Calculated properties

Compound, Space group, Case, Theory, Remark, Result
Pd21Pb2P6, "Fm-3m, #225", pH: 7, "a Pourbaix diagram (r2SCAN, with tabulated energies of ions and oxides)", -, "energy above the Pourbaix hull at pH = 7 and E = 0 V 0.13 eV/atom; fraction of atoms, not counting oxygen and hydrogen, that pass into solution or the gas phase at pH 7 and a potential of 0 V 21 %; volume ratio of oxygen-containing solid products to the parent phase at pH 7 and 0 V 0.0"
TaNb2B4, "Immm, #71", -, RPBE, −0.47 eV on another face, energy of hydrogen adsorption with the revised Perdew–Burke–Ernzerhof (RPBE) functional -0.76 eV
3R-TaSe2, -, -, r2SCAN+rVV10, -, net spin moment 0.00 μ_B/atom
BaV4O9, P2/c, "neutral V vacancy, V-rich", r2SCAN+U, -, ΔE_f 4.64 eV
LiBa8Ag7Te8F8, "I-4m2, #119", -, r2SCAN+rVV10, -, volume per atom 24.5 Å³ per atom
(201) Y2Ni9Ga surface, "Cmmm, #65", -, DFT-r2SCAN, -, surface energy σ 2.09 J m⁻²
Hg3CdTe4, P-43m, interstitial Na, r2SCAN+rVV10, -, effective volume of one added sodium atom 22.2 Å3; change in total magnetic moment of the cell on adding one Na atom 0.00 Bohr magnetons
Ga2BiP, I-42d, interstitial Cd, a hydrogen-like model (on r2SCAN+rVV10's band mass), a hydrogen-like estimate, "E_C − E_D 0.00 eV; min(E_T − E_V, E_C − E_T) for the deepest defect level 0.01 eV"
Sr3Cu2Sc2O5S2, "I4/mmm, #139", -, r2SCAN+rVV10, -, B_0 104 GPa
La2Mn6CrRh7O24, "R-3, #148", -, DFT-HSE06, -, formation energy from the elements -1.75 eV/atom
Bi15InO24, "P1, #1", -, r2SCANh, -, calculated energy gap including spin-orbit interaction 3.26 eV; density 8.39 g/cm3; energy above the lowest-energy combination of other phases 34 meV per atom
Sc3NiSi2, "Pnma, #62", -, DFT-r2SCAN, -, energy cost of the most favourable interchange of two atoms of different species 1.35 eV